crystal & symmetry & case & observed & theory & remark & result \\
\hline
MgCd3S4 & P-43m & - & - & r2SCAN & - & electronic contribution to the dielectric constant from r2SCAN 4.94 \\
LaMg$_{2}$Ni$_{9}$ & R$\bar{3}$m & (02$\bar{2}$1)-oriented surface & - & RPBE & - & DFT (RPBE) adsorption energy for O* -1.30 eV; DFT-RPBE OH adsorption energy -1.40 eV; RPBE-calculated ΔE$_{ads}$(O) − ΔE$_{ads}$(OH) 0.11 eV \\
Fe2Ni5Ga & P4/mmm & (111) surface & - & r2SCAN & - & surface energy per unit area 2.3 J/m² \\
calcite-type vanadium borate & - & (10$\bar{1}$4)-oriented surface & - & r2SCAN & - & ionization potential 5.3 eV \\
weberite-type Ag$_{2}$ZnAlF$_{7}$ & - & - & - & HSE06 & - & calculated lowest direct bandgap 3.92 eV \\
Ti$_{6}$BN$_{3}$ & P2$_{1}$/m & (20$\bar{1}$)-oriented surface & - & r2SCAN & - & energy of adsorption of OH (r²SCAN meta-GGA) -2.75 eV; meta-GGA (r2SCAN) adsorption energy for *Cl -3.11 eV; ΔE(Cl*) − ΔE(OH*) computed with r2SCAN -0.362 eV \\
Ag$_{8}$In$_{3}$ & P2$_{1}$/m & (10$\bar{6}$)-oriented surface & - & r2SCAN & - & surface energy per unit area 0.7 J/m² \\
Bi$_{2}$OF$_{4}$ & C2/c & - & - & r2SCAN+rVV10 & - & formation energy -2.4 eV atom⁻¹ \\
pyrite-type platinum diantimonide & Pa$\bar{3}$ & - & band gap 0.11 eV (pyrite, little temperature dependence up to room temperature) & r2SCANh & - & calculated band-gap energy 0.3 eV \\
Ca2Pt3O8 & C2/m & - & - & r2SCAN & - & formation energy -1.5 eV atom⁻¹ \\
MoCr2 & Fd-3m & - & - & r2SCAN & - & mass density 8.57 g cm⁻³; energy above the lowest-energy combination of other phases 305 meV per atom; E$_{coh}$ 3.90 eV atom⁻¹; total density of states (TDOS) at E$_{F}$ 1.38 per eV per atom \\
Zr$_{5}$Si$_{4}$ & P4$_{1}$2$_{1}$2 & - & - & r2SCAN & - & mean E$_{vac}$ for a set of vacancies 2.31 eV \\
CeAsS & Pnma & (100) surface & - & r2SCAN+rVV10 & - & WF 4.6 eV \\
YInTe2 & R3m & - & - & r2SCAN+rVV10 & - & mass density 5.66 g cm⁻³; energy above the lowest-energy combination of other phases 43 meV per atom; E$_{coh}$ 4.12 eV atom⁻¹ \\
spinel nickel cobalt sulfide & - & - & - & r2SCAN+rVV10 & - & formation energy -0.6 eV atom⁻¹ \\
Zr$_{3}$Ni$_{4}$Ge$_{4}$ & Immm & - & - & r2SCAN & - & formation energy -0.8 eV atom⁻¹ \\
BaMg$_{6}$Hg$_{2}$ & P4/mmm & - & - & r2SCAN & - & magnetic moment per atom 0.0 μ_B/atom \\
Ba$_{3}$Al$_{2}$P$_{4}$ & Pnma & (101)-oriented surface & - & r2SCAN & - & surface energy per unit area 0.6 J/m² \\
K$_{2}$AsP$_{2}$ & Fmmm & - & - & G₀W₀@r2SCAN & - & bandgap calculated with G0W0 1.70 eV \\
Nb$_{2}$Te & C2/m & - & - & r2SCAN & - & magnetic moment per atom 0.0 μ_B/atom \\
SnNb2O6 & C2/c & - & volume 12.87 Å³/atom (diffraction) & r2SCAN & - & atomic volume 13 Å3/atom \\
Fe$_{7}$Ni$_{5}$ & P4/mmm & - & - & r2SCAN & - & mass density 8.38 g cm⁻³; energy above the lowest-energy combination of other phases 15 meV per atom; E$_{coh}$ 4.74 eV atom⁻¹; total density of states (TDOS) at E$_{F}$ 0.64 per eV per atom \\
MoGeAs & C2/m & - & - & r2SCAN & - & modulus of elasticity in shear 103 GPa \\
Ga$_{2}$AlN$_{3}$ & Cmc2$_{1}$ & - & Ga2AlN3 (alloy, P63mc): band gap 4.09 eV (film, photoluminescence peak) & r2SCAN & - & calculated band-gap energy 3.2 eV \\
Mn$_{3}$Co$_{4}$Al & Im$\bar{3}$m & pair: Al Mn & - & a learned potential & - & ML-potential energy change for the most favourable interchange of two atoms (ML-relaxed cells, not DFT-relaxed) 0.01 eV; ΔE of the lowest-energy other atomic arrangement vs. the reference crystal by machine-learning force field (minimal cells, or any cell if clearly more stable than the reference, MLFF-relaxed and not DFT-relaxed) -9 meV per atom \\
chromium silicon telluride & R$\bar{3}$ & - & - & r2SCAN+rVV10 & - & energy barrier for interlayer sliding 1.59 meV/Å²; sliding energy barrier (higher value if there are two interlayer gaps) 1.59 meV/Å² \\
Cr$_{3}$N$_{2}$ & R$\bar{3}$c & - & - & r2SCAN & - & atomic volume 10 Å3/atom \\
alpha-cadmium chromate & - & - & - & HSE06 & - & calculated lowest direct bandgap 3.54 eV; calculated SOC-corrected band gap 3.54 eV \\
Sr$_{8}$LaZr$_{7}$O$_{24}$ & P$\bar{1}$ & (201)-oriented surface & - & r2SCAN & - & surface energy per unit area 1.1 J/m² \\
Nb3WSe8 & P63/mmc & - & - & r2SCAN+rVV10 & - & energy of exfoliation 24.8 meV/Å²; exfoliation energy excluding the vdW contribution 5.75 meV/Å² \\
Sm3TmO6 & Ia-3 & - & - & HSE06 & 4f levels left out & calculated lowest direct bandgap 5.09 eV; calculated SOC-corrected band gap 5.04 eV \\
AuBe$_{2}$ & Fd$\bar{3}$m & - & - & r2SCAN+rVV10 & - & mass density 10.94 g cm⁻³; energy above the lowest-energy combination of other phases 7 meV per atom; E$_{coh}$ 3.98 eV atom⁻¹; total density of states (TDOS) at E$_{F}$ 0.12 per eV per atom \\